Calculated properties

[HSE06] Ga5BP4Sb2 [P3m1]: electronic DOS in a window of about ±0.4 eV centered on the Fermi energy = 0.080 states/eV per atom
[LAK] RaCaScNbO6 [F-43m]: cell volume per atom = 14.1 Å^3/atom
[MACE-MPA-0 (machine-learned potential)] W2Co3Al3 [P4mm]: elastic stiffness coefficient c44 = 115.9 GPa, ν (Hill average) = 0.295, longitudinal sound velocity vl (polycrystalline) = 5.355 km/s, S-wave velocity of the polycrystalline material = 2.886 km/s, Debye temperature derived from elastic moduli = 407.3 K
[LDA] LiTaO3 [Pm-3m]: ν (Hill average) = 0.284, longitudinal sound velocity vl (polycrystalline) = 7.500 km/s, S-wave velocity of the polycrystalline material = 4.118 km/s, Debye temperature derived from elastic moduli = 597.6 K [lab value: LiTaO3 (R3c): longitudinal speed of sound 6.19 km/s (acoustic velocity for backward Brillouin scattering), transverse speed of sound 3.6 km/s, Debye temperature 452 K (single crystal, diffraction); LiTaO3 (trigonal, R3c): Poisson's ratio 0.207 (298 K, Hill average of measured adiabatic single-crystal elastic constants)]
[PET-OMAD-S (machine-learned potential)] Pb3Au2Hg2Sb4 [P-3m1]: cell volume per atom = 27.3 Å^3/atom
[PBEsol+D3] chalcopyrite ZnSnP2 [I-42d], under biaxial strain of +2% in the (110) plane: energy relative to the unstrained structure = 8.739 meV atom⁻¹, mean in-plane stress σ∥ (positive = tensile) = 3.061 GPa
[LAK] Y6IrO12 [R-3]: maximum local spin moment = 1.806 μB
[WC] Ba2LaRuO6 [R-3]: maximum local spin moment = 1.744 μB [lab value: Ba2LaRuO6 (P-1): ordered moment 1.96 μB (powder, for Ru, neutron diffraction)]
[PBEsol] KLaTi2O6 [Amm2]: crystal density = 5.208 g/cm3, average nearest-neighbour interatomic distance = 2.085 Å, lattice parameter a = 7.804 Å, b = 5.496 Å, c-axis lattice parameter = 5.496 Å, Ti-site bond length averaged over the 6 nearest neighbours = 1.954 Å
[PET-OMat-S (machine-learned potential)] Nb2MoO8 [Cmm2], at 2.5 GPa: cell volume per atom = 14.3 Å^3/atom
[optB88-vdW] NaHSe [P4/nmm]: cell volume per atom = 21.7 Å^3/atom
[optB88-vdW] PtSSe [P3m1], [11-20] axis strained uniaxially by -1% (remark: doubtful: the gap is so narrow that the bands may be crossed or inverted): calculated min. direct gap = 0.566 eV
[AM05] Ti3PbO [Pm-3m]: net magnetic moment μ = 0.39 μB per atom
[HSE06] ordered MgSn0.5Si0.5N2 [Ama2]: relative energy E_rel (reference: I-42m ordering) = 40.97 meV atom⁻¹
[HISS] Ru2Co3PtAl2 [Pmmm]: electronic DOS in a window of about ±0.2 eV centered on the Fermi energy = 0.542 states/eV per atom
[PET-OMat-S (machine-learned potential)] Ti4HfSiN2 [P-6m2]: formation enthalpy = -1.10 eV per atom
[optB88-vdW] U2Ti [P6/mmm] (remark: doubtful: it includes the strain energy of another functional's geometry): formation enthalpy = -0.07 eV per atom
[LDA] Ti3Mo2 [R-3m]: calculated E_gap = 0.00 eV
[PBEsol] In2Al5As4P3 [R3m], at 1 GPa: cell volume per atom = 22.9 Å^3/atom
[r2SCAN] Ca2PtAu [Amm2]: distance from calcium to the furthest atom in its first coordination sphere = 3.093 Å
[PBEsol] Ru2NiSn3 [Cmmm], at the lattice parameters of Fe2NiSn3: electronic DOS in a window of about ±0.2 eV centered on the Fermi energy = 0.784 states/eV per atom, Voigt–Reuss–Hill shear modulus = 76.78 GPa, aggregate Young's modulus Y (VRH) = 206.6 GPa, maximum local spin moment = 0.411 μB, ν (Hill average) = 0.345, longitudinal sound velocity vl (polycrystalline) = 5.678 km/s
[r2SCAN] MgTaPdAu [P4mm]: calculated E_gap = 0.00 eV
[r2SCAN] Pb2ZnO3 [P-3m1]: cell volume per atom = 14.7 Å^3/atom
[PBEsol+DMFT] Sr2FeIr4Ge3 [P-4m2], -0.75% uniaxial strain along [110]: maximum long-time d-shell magnetic moment in the paramagnetic phase = 2.497 μB, largest instantaneous d-shell magnetic moment = 2.733 μB